First-principles data

Task: estimate the DFT-HSE06 result for Zr3TiO8 (I-42m) (-0.8% biaxial strain in the (001) plane).
Answer: calculated band gap 5.23 eV

Task: estimate the DFT-PBEsol result for Ta2MnRu3 (P4/mmm, no. 123).
Answer: calculated band gap 0.00 eV

Task: estimate the PET-OMAD-S (machine-learned potential) result for Zr4N5 (I4/m, no. 87).
Answer: elastic constant C44 131.6 GPa, Poisson's ratio (Hill average) 0.230, longitudinal speed of sound in a polycrystal 7.803 km/s, transverse speed of sound in a polycrystal 4.622 km/s and elastic Debye temperature 651.6 K

Q: What does PET-MAD-S 1.6 (machine-learned potential) give for chalcopyrite CdSiAs2?
A: The elastic constant C44 is 45.91 GPa, the Poisson's ratio (Hill average) is 0.274, the longitudinal speed of sound in a polycrystal is 4.660 km/s, the transverse speed of sound in a polycrystal is 2.600 km/s and the elastic Debye temperature is 298.9 K.

Task: estimate the rVV10 result for Al3PAs2 (Immm, no. 71).
Answer: density of states within about 0.2 eV of the Fermi level 0.407 states/eV per atom

Q: What does M05 give for SrWO4 (P2/c) (+3% uniaxial strain along [001])?
A: The calculated band gap is 5.80 eV.

Q: What does PET-OMat-S (machine-learned potential) give for Cu10AlIn (P-62m, no. 189) (+2% equibiaxial strain in (0001))?
A: The volume is 13.2 Å³ per atom.

Task: estimate the MS2 result for BaPd2Ga (R-3m, no. 166) (-1.5% equibiaxial strain in (0001)).
Answer: density of states within about 0.2 eV of the Fermi level 0.471 states/eV per atom and mean Fermi velocity 5.052 10⁵ m/s

Q: What does DFT-r2SCAN give for Ti3Re8Al (P3m1, no. 156) (-1.5% equibiaxial strain in (0001)) (remark: doubtful: the average over energy may be far from the value at the Fermi level itself, and can even change the other way)?
A: The density of states within about 0.4 eV of the Fermi level is 0.742 states/eV per atom.

Task: estimate the DFT-r2SCAN result for ZrTiN2 (C2, no. 5).
Answer: lattice constant a 10.85 Å, lattice constant b 6.278 Å, lattice constant c 5.410 Å, density 6.386 g/cm³, mean distance to the nearest neighbour 2.158 Å and β of the conventional cell 109.4 °

Task: estimate the rVV10 result for AgNCO (Pm, no. 6) (Pm site ordering, fraction of unlike pairs = 100%).
Answer: energy relative to the P21/m order 62.35 meV/atom

Task: estimate the rev-vdW-DF2 result for Bi4Te3 (R-3m, no. 166).
Answer: volume 35.0 Å³ per atom

Task: estimate the DFT-PBEsol result for CdInGaGeN4 (I-4, no. 82).
Answer: volume 13.1 Å³ per atom

Task: estimate the DFT-r2SCAN result for MgY2Cu2 (P4/mbm, no. 127).
Answer: lattice constant a 7.658 Å, lattice constant c 3.675 Å, density 5.072 g/cm³ and mean distance to the nearest neighbour 2.827 Å
When it is measured, a = 7.627, c = 3.741 Å (diffraction).

Q: What does r2SCAN-L give for FePt4Pd3 (I4/mmm, no. 139)?
A: The calculated band gap is 0.00 eV.

Q: What does DFT-PBEsol give for Co5Al4Ge (P4/mmm) (no spin)?
A: The volume is 11.3 Å³ per atom.